DFT results

formula	symmetry	functional	average volume per atom [Å^3/atom]	measured
Y2IrGe2	C2/m	r2SCAN	20.7	-
Hg2P2O7·2H2O	P-1	r²SCAN+rVV10	10.8	volume 11.19 Å³/atom (diffraction)
MoSi2-type FeAl2	I4/mmm	r2SCAN	12.7	-
hexagonal Pt2CaSi	No. 180	r2SCAN	19.3	-
orthorhombic K2GeAs2	No. 72	r²SCAN+rVV10	30.2	volume 30.58 Å³/atom (diffraction)
Mn4Co5Ga	R-3m	r2SCAN	11.7	-
cubic AgPF6	No. 225	r2SCAN	16.9	-
hexagonal PdLaP	No. 194	r2SCAN	21.1	-
trigonal Co4Fe3Ge2	No. 164	r2SCAN	11.6	-
monoclinic V2LiN3	No. 12	r2SCAN	8.3	-
orthorhombic ordered PdSn0.5Ge0.5	No. 57	r2SCAN	18.2	-
LaCo2H6	Cmmm	r2SCAN	8.6	-